Task: estimate the GGA-PBE result for MoO$_{3}$ (molybdenum trioxide) (P4/nmm) (remark: doubtful).
Answer: shear modulus (VRH average) 54.09 GPa, Hill-averaged Young's modulus 129.0 GPa, C$_{11}$ 255.7 GPa, C$_{12}$ 125.5 GPa, C$_{13}$ 43.31 GPa and C$_{33}$ 32.92 GPa

Task: estimate the GGA-PBEsol result for the orthorhombic CoMnSi (010) surface (Pnma) (film thickness 3.6 Å).
Answer: E$_{vac}$ − E$_{F}$ 4.60 eV

Q: What does GGA-PBE give for CuSc (Cmcm)?
A: The DOS within ~0.2 eV of E$_{F}$ is 0.836 states/eV per atom.

Task: estimate the GGA-PBEsol result for the (10-10) surface of HfZr2N3 (P-3m1) (11.1 Å film).
Answer: DOS within ~0.2 eV of E$_{F}$ 0.366 states/eV per atom

Q: What does GGA-PBE give for the MoTiN$_{2}$ (11$\bar{2}$0) surface (P6$_{3}$/mmc) (film thickness 7.2 Å)?
A: The γ$_{surf}$ is 2.33 J m⁻².

Q: What does GGA-PBEsol give for the neutral point defect V$_{Te}$ (site 1 of 3) in SnGe$_{3}$Te$_{4}$ (Cm) (24-atom simulation cell)?
A: The average outward relaxation of the first-neighbor shell around the defect is -0.594 Å and the displacement d$_{max}$ of the most displaced host atom is 3.099 Å.

Task: estimate the GGA-PBE result for the (010) surface of TaNbO5 (P21/m) (3.9 Å film).
Answer: γ$_{surf}$ 0.52 J m⁻²

Task: estimate the PBE+D3(BJ) result for a sheet of WMoSe4 (Pmmn) (4 layers).
Answer: valence band maximum below the vacuum level 4.89 eV

Q: What does HSE give for the point defect Mn$_{Cr}$ in CrMo$_{3}$N$_{4}$ (P$\bar{6}$m2) (1 out of 4)?
A: The maximum local spin moment is 3.426 μB.

Task: estimate the r²SCAN result for the (010) surface of NiCuAl (Imm2) (8.3 Å film).
Answer: DOS within ~0.2 eV of E$_{F}$ 0.487 states/eV per atom

Task: estimate the GGA-PBEsol result for the Nb$_{2}$CN (11$\bar{2}$0) surface (P$\bar{6}$m2) (film thickness 6.0 Å).
Answer: γ$_{surf}$ 2.99 J m⁻²

Q: What does HSE give for a sheet of WMoSe2Te2 (Pmn21) (2 layers) (remark: doubtful: the step to a band edge, which was taken from another method's bands, may not hold here)?
A: The calculated band-gap energy is 0.00 eV.

Task: estimate the r²SCAN result for the neutral point defect V$_{Zn}$ in ZnMg$_{3}$S$_{3}$O (Amm2) (32-atom simulation cell).
Answer: average outward relaxation of the first-neighbor shell around the defect -0.127 Å and displacement d$_{max}$ of the most displaced host atom 0.234 Å

Q: What does GGA-PBEsol give for the AlNbN$_{2}$ (11$\bar{2}$0) surface (P$\bar{3}$m1) (film thickness 5.8 Å) (remark: doubtful: it includes the strain energy of another functional's geometry)?
A: The γ$_{surf}$ is 2.80 J m⁻².

Q: What does GGA-PBEsol give for the (10$\bar{1}$1) surface plane of GeS$_{2}$ (germanium disulfide) (P3$_{2}$21) (film thickness 8.0 Å)?
A: The γ$_{surf}$ is 0.46 J m⁻².

Experimentally, unstrained SrTiO3 (cubic perovskite) has a band gap of 3.25 eV (indirect).
Q: What does HSE give for SrTiO$_{3}$ (strontium titanate) (P4/mmm) (biaxially strained by +1.5% in the (001) plane)?
A: The calculated maximum gap around the Fermi energy is 3.271 eV and the calculated E$_{LUMO}$ − E$_{HOMO}$ is 3.271 eV.

Task: estimate the SevenNet-l3i5 (machine-learned potential) result for GaAl$_{5}$PN$_{5}$ (Cm).
Answer: enthalpy of formation -1.00 eV/atom

Experimentally, PdS2 (Pbca) has a volume of 18.99 Å³/atom (diffraction).
Task: estimate the LDA result for PdS$_{2}$ (palladium disulfide) (Pbca).
Answer: volume per atom 17.5 A^3/atom

Q: What does r²SCAN give for the point defect P$_{N}$ (site 2 of 4) in ZrHfN$_{2}$ (P$\bar{6}$m2) (12.5% P doping)?
A: The unit cell dimension a is 3.205 Å, the length of lattice vector c is 22.50 Å, the avg. dopant–NN distance (6 neighbors) is 2.589 Å and the ΔV$_{atom}$/V$_{atom}$ is 6.130 %.

Q: What does LDA give for the point defect Pb$_{Ga}$ in InGaZnO$_{4}$ (IGZO) (R3m) (1 out of 4) (remark: doubtful: it includes the strain energy of another functional's geometry)?
A: The ΔE$_{sub}$ is 3.99 eV.

Task: estimate the GGA-PBE result for the L12 GaFe$_{3}$ (111) surface (film thickness 8.3 Å).
Answer: DOS within ~0.2 eV of E$_{F}$ 0.879 states/eV per atom, degree of spin polarisation around E$_{F}$ -53.15 % and maximum local spin moment 2.539 μB

Task: estimate the GGA-PBE result for a neutral K vacancy (6-fold site) in K5Te3 (I4/m) (32-atom cell).
Answer: average outward relaxation of the first-neighbor shell around the defect -0.124 Å and displacement d$_{max}$ of the most displaced host atom 0.648 Å

Q: What does WC give for the Au$_{3}$In$_{2}$Sb$_{5}$ (11$\bar{2}$0) surface (R3m) (film thickness 6.7 Å)?
A: The E$_{vac}$ − E$_{F}$ is 4.47 eV.

Q: What does GGA-PBEsol give for Au substituting for Cd in CdMgCl4 (I-4) (1 in 5) (remark: doubtful)?
A: The avg. dopant–NN distance (4 neighbors) is 2.429 Å.

Q: What does GGA-PBEsol give for a 2D sheet of InS (indium monosulfide)?
A: The highest zone-center phonon frequency of the computed cell is 313.7 cm-1.

Q: What does r²SCAN give for ScInTa2O8 (P2) (remark: doubtful)?
A: The harmonic average of the effective mass of holes over crystal directions is 2.697 m₀.

Experimentally, MgTi2O5 (Cmcm) has a formation enthalpy of -2508 kJ/mol (powder, 298 K, quoted from thermochemical tables).
Task: estimate the LDA result for karrooite (MgTi2O5) (Cmcm).
Answer: enthalpy of formation -3.41 eV/atom

Task: estimate the GGA-PBEsol result for the NiPdGe$_{2}$ (010) surface (P2$_{1}$/m) (film thickness 5.2 Å) (remark: doubtful).
Answer: DOS within ~0.2 eV of E$_{F}$ 0.421 states/eV per atom

Q: What does r²SCAN give for a neutral Si vacancy (site 3 of 4) in TiTaSi4 (Amm2) (30-atom cell)?
A: The average outward relaxation of the first-neighbor shell around the defect is -0.023 Å and the displacement d$_{max}$ of the most displaced host atom is 0.134 Å.

Experimentally, bulk TaSSe (1T, P-3m1) has a band gap of 0 eV (a metal, no gap).
Q: What does rev-vdW-DF2 give for a sheet of TaSSe (P21/m) (1 layer)?
A: The calculated band-gap energy is 0.00 eV.

Q: What does GGA-PBEsol give for GaCuSSe (Cc)?
A: The bulk modulus B$_{0}$ is 78 GPa.

Q: What does optB88-vdW give for a 2D sheet of SnSb$_{2}$Te$_{4}$ (R$\bar{3}$m) (1L nanosheet)?
A: The electron affinity (EA) is 4.51 eV.